| Crystal | Symmetry | System | Functional | Remark | Result | lab value |
|---|---|---|---|---|---|---|
| CsRbSiAs$_2$ | Ima2, no. 46 | point defect Sn$_{\mathrm{As}}$ (8-fold site), 1 in 12 | PBE | - | net spin magnetisation per cell 1 μB; largest single-site spin moment (m$_{max}$) 0.701 μB | - |
| L10 MnGa | P4/mmm | (110) surface, 9.4 Å film | MACE-MPA-0 (machine-learned potential) | - | surface energy 1.28 J/m² | - |
| CaHgF2I2 | R-3m | (11-20) surface, 5.9 Å film | WC | - | E$_{vac}$ − E$_{VBM}$ 5.72 eV | - |
| CuPt-ordered InGaAs2 | R3m | (11-20) surface, 4.2 Å film | PBEsol | - | surface energy 0.48 J/m² | - |
| InGaTe$_2$ (indium gallium telluride) | R$\bar{3}$m, no. 166 | (11$\bar{2}$0) face, 8.6 Å film | PBE | - | average nearest-neighbor distance 2.900 Å; z$_{max}$ − z$_{min}$ of the slab's atomic positions 8.230 Å; minimum nearest-neighbour distance 2.849 Å | - |
| hafnia | P$\bar{3}$m1, no. 164 | 2D sheet, 3 layers | PBE+D3(BJ) | - | E$_{vac}$ − E$_{VBM}$ 7.84 eV | - |
| thortveitite (scandium disilicate) | C2/m, no. 12 | - | LDA | - | unit-cell parameter a 6.429 Å; length of lattice vector b 8.417 Å; c-axis lattice parameter 4.674 Å; mass per unit volume 3.471 g/cm³; average nearest-neighbor distance 1.705 Å; cell angle beta (conventional cell) 102.5 ° | a = 6.503, b = 8.498, c = 4.682 Å (structure refinement, on the paper's own axes), density 3.3 g/cm³ (thortveitite) |
| GeSi$_2$N$_4$ | I$\bar{4}$2d, no. 122 | vanadium substitutional on germanium, 1 in 4 | PBE | - | unit-cell parameter a 6.595 Å; c-axis lattice parameter 6.700 Å; avg. dopant–NN distance (4 neighbors) 1.886 Å; ΔV$_{atom}$/V$_{atom}$ 0.673 % | - |
| rock-salt ScC | Fm-3m | neutral Sc vacancy, 54-atom cell, Sc-rich | PBEsol | - | formation energy E$_f$ 7.89 eV | - |
| hexagonal indium nitride | - | point defect Va$_{\mathrm{In}}$ (q = 0), 36-atom cell | PBE | - | avg. 1NN radial relaxation around the defect (+ outward, − inward) 0.251 Å; largest displacement of a host atom 0.291 Å | - |
| FePdSi$_4$ (iron palladium silicide) | R$\bar{3}$m, no. 166 | point defect Ag$_{\mathrm{Pd}}$, 1 in 4 | LDA | doubtful: it includes the strain energy of another functional's geometry | energy of substitution 1.93 eV | - |
| Sn$_4$As$_3$ (tin arsenide) | R$\bar{3}$m, no. 166 | - | PBEsol | - | V/N 24.7 A^3/atom | volume 24.76 Å³/atom (diffraction) |
| w-BN | P63mc | - | LDA | - | theoretical band-gap energy 5.09 eV | BN (hexagonal layered, P63/mmc): band gap 6.08 eV (two-photon excitation spectroscopy) |
| PtNiGeSi | Pmn21 | (100) surface, 7.0 Å film | PW91 | - | density of states within about 0.2 eV of the Fermi energy 0.465 states/eV per atom | - |
| CaCl2 | Fm-3m | neutral O interstitial, 24-atom cell | r2SCAN | - | largest displacement of a host atom 0.693 Å | - |
| BaAg2SnS4 | I222 | (010) surface, 10.7 Å film | r2SCAN+rVV10 | - | E$_{vac}$ − E$_{VBM}$ 5.62 eV | - |
| intermetallic NiAg$_2$Cu$_2$Al$_5$ | Cm, no. 8 | - | PBE | - | density of states within about 0.2 eV of the Fermi energy 0.243 states/eV per atom | - |
| Hf$_2$Ta$_3$CN$_4$ | Cm, no. 8 | - | PBE | - | theoretical band-gap energy 0.00 eV | - |
| CdZnCl$_4$ (cadmium zinc chloride) | - | 2D sheet | HSE06 | - | E$_{vac}$ − E$_{VBM}$ 8.85 eV | - |
| TiNbCN | P4/mmm, no. 123 | - | PBE | - | unit-cell parameter a 3.101 Å; c-axis lattice parameter 4.365 Å; mass per unit volume 6.597 g/cm³; average nearest-neighbor distance 2.183 Å; minimum nearest-neighbour distance 2.183 Å | - |
| InGaSb$_2$ (indium gallium antimonide) | P3m1, no. 156 | - | PET-MAD-S 1.6+D3(BJ) (machine-learned potential) | - | V/N 31.4 A^3/atom | - |
| Hg$_2$ZnSeTe$_2$ | Imm2, no. 44 | - | LDA | - | theoretical band-gap energy 0.00 eV | - |
| Ga2PAs | P3m1 | Sn substituting for P, 1 in 9 | PBE0 | doubtful | net spin magnetisation per cell 1 μB | - |
| orthorhombic GeS | Pnma | - | LDA+SOC | - | theoretical band-gap energy 1.00 eV | band gap 1.59 eV (single crystal, room-temperature absorption) |
| scheelite-type AgO$_4$I(001) | - | 8.8 Å film | LDA | - | vacuum work function 7.29 eV | - |
| Li$_4$WO$_4$ (lithium tungsten oxide) | I4/m, no. 87 | - | PBE | - | unit-cell parameter a 7.793 Å; c-axis lattice parameter 3.103 Å; mass per unit volume 4.858 g/cm³; average nearest-neighbor distance 1.921 Å; W–neighbour distance averaged over the 4 closest atoms 1.941 Å | - |
| GeSiSO3 | P1 | - | r2SCAN | - | S–neighbour distance averaged over the 2 closest atoms 2.150 Å | - |
| lithium hexafluorophosphate | R$\bar{3}$, no. 148 | point defect Li$_{\mathrm{i}}$ (q = 0), under +3% of biaxial strain in the (0001) plane (on the ordered crystal's own axes), 32-atom cell, from the pure elements | SevenNet-l3i5+D3(BJ) (machine-learned potential) | - | formation energy E$_f$ -2.47 eV | - |
| TiVP$_2$Te$_6$ | C2, no. 5 | point defect Se$_{\mathrm{P}}$, 25% Se | rVV10 | - | density of states within about 0.4 eV of the Fermi energy 0.610 states/eV per atom; spin polarization around the Fermi energy 24.24 %; net spin magnetisation per cell 3.643 μB; largest single-site spin moment (m$_{max}$) 1.841 μB | - |
| ScInSiGeO$_7$ | P1, no. 1 | - | MACE-MPA-0 (machine-learned potential) | - | shear modulus (VRH average) 54.54 GPa; E$_{VRH}$ 144.7 GPa; maximum zone-centre vibrational frequency of the computational cell 1004 cm⁻¹ | - |
| MgV2O6 | C2/m | (110) surface, 6.4 Å film | LDA | - | surface energy 0.75 J/m² | - |
| Cr3TaCN3 | P3m1 | P substituting for C, 1 in 4 | PBEsol | - | energy of substitution 0.54 eV | - |